DFT results

r2SCAN predicts that Zr6Si (space group Cmme) has a net spin moment of 0.00 μ_B/atom.
r2SCAN gives Mo7C2 (space group Pmn21) a mean atomic volume of 13.5 Å³/atom.
r2SCAN predicts that GeTcO4 (space group P2/c) has a maximum local magnetic moment of 1.58 μ_B, a magnetization of 0.00 T and an energy by which FM order is favored over the best competing order of -129 meV per magnetic atom.
Experiment gives NiTi (phase not stated) a formation enthalpy of -67.8 kJ/mol. r2SCAN gives B33 NiTi a formation energy of -0.40 eV/atom.
r2SCAN predicts that HfYSi (space group P4/nmm) (remark: the magnetic order is undecided) has a maximum local magnetic moment of 0.15 μ_B, a magnetization of 0.01 T, a Fermi-level spin polarization magnitude of 19 % and an energy by which FM order is favored over the best competing order of 1 meV per magnetic atom.
r2SCAN+rVV10 predicts that MoCu2Te5 (space group P-1) has a formation energy of -0.11 eV/atom.
r2SCANh predicts that MnLiP (space group R-3m) has a net spin moment of 0.00 μ_B/atom.
G0W0 with the Bethe-Salpeter equation (from r2SCAN) gives HgSrSb2O7 (space group Imma) (remark: estimated for the indirect exciton, with the direct one at 2.72 eV) a theoretical G0W0+BSE optical gap of 2.10 eV.
r2SCAN+rVV10 gives InCuBiSe4 (space group P3m1) a net spin moment of 0.00 μ_B/atom.
r2SCAN+rVV10 predicts that SnGaBi2Te6 (space group C2/m) has a mean atomic volume of 33.5 Å³/atom.
r2SCAN predicts that GaIn3Rh2Co6Ti4 (space group R-3m) has a shear modulus G of 84 GPa and an elastic modulus of 216 GPa.
r2SCAN gives MoIrAl3 (space group R-3m) a theoretical energy band gap of 0.00 eV.
r2SCAN predicts that Mn2Co4Ga (space group Pmmn) has a mean atomic volume of 11.5 Å³/atom.
r2SCAN+rVV10 predicts that Al4Cd7YbAs4S8 (space group R3m) has a net spin moment of 0.00 μ_B/atom.
r2SCAN gives Y4Ge (space group Pbcm) a net spin moment of 0.40 μ_B/atom.
r2SCAN predicts that AlRu4Co3 (space group Im-3m) has a shear modulus G of 95 GPa and an elastic modulus of 243 GPa.
SCAN gives Zn4AsTeSeI (space group I-4) a theoretical energy band gap of 1.57 eV.
r2SCAN+U predicts that Ru2TiO6 (space group Pnnm) has a mean atomic volume of 10.6 Å³/atom.
PBEsol gives Au5Ge3F (space group P1) a net spin moment of 0.00 μ_B/atom.
r2SCAN gives Cr3Tb13Ge2Te12 (space group P4mm) a mean atomic volume of 27.2 Å³/atom.
r2SCAN predicts that HfGaN (space group Pma2) has a mass density of 10.28 g/cc, an energy above the lowest-energy combination of other phases of 82 meV per atom, an E_coh of 5.86 eV/atom and a density of states at the Fermi energy of 0.27 per eV per atom.
r2SCAN+rVV10 predicts that Sc2Te2Se (space group P-1) has a mass density of 5.07 g/cc, an energy above the lowest-energy combination of other phases of 15 meV per atom and an E_coh of 4.83 eV/atom.
r2SCAN gives Ni4Co2Si3 (space group Pnma) a bulk modulus B0 of 224 GPa.
r2SCAN gives Cu6NiCo3 (space group R-3m) (remark: the magnetic order is undecided) a maximum local magnetic moment of 1.98 μ_B, a magnetization of 0.65 T, a Fermi-level spin polarization magnitude of 47 % and an energy by which FM order is favored over the best competing order of 0.0 meV per magnetic atom.
r2SCAN predicts that ZnCu2O4 (space group I41/a) has a formation energy of -0.86 eV/atom.
G0W0@r2SCAN gives 2H-AlN a minimum vertical band gap from one-shot GW with spin-orbit coupling of 6.37 eV and a theoretical direct QP gap minus fundamental QP gap (G_0W_0, SOC included) of 0.00 eV.
r2SCAN+D4 gives the (20-21) face of VTi2 (space group P-3m1) a γ_surf of 2.00 J m-2.
As measured, CuSiO3 (dehydrated dioptase, R-3) has a band gap of 3.52 eV (powder, 300 K, UV-VIS reflectance). r2SCANh gives CuSiO3 (space group Pmma) a band gap calculated with the r2SCANh hybrid functional of 3.27 eV and a r²SCANh direct–fundamental gap difference of 0.43 eV.
r2SCAN gives AlMnV7Hf3 (space group P3m1) a theoretical energy band gap of 0.00 eV.
r2SCAN+U gives the (01-13) face of TcTi2Mn3O9 (space group P3c1) a γ_surf of 1.37 J m-2.
r2SCAN+DMFT at 600 K with a fixed double counting, paramagnetic predicts that Co4Ni4Pd (space group I4/mmm) (double counting: fixed, bands: r2scan, kelvin: 600) has a band gap of the paramagnetic state from DMFT of 0.0 eV, a largest persistent on-site moment along one axis in the paramagnetic DMFT solution of 0.87 μ_B and a largest instantaneous local magnetic moment along one axis from DMFT of 1.62 μ_B.
r2SCAN predicts that the (21-31) face of CoMnSi (space group P-62m) has a γ_surf of 1.98 J m-2.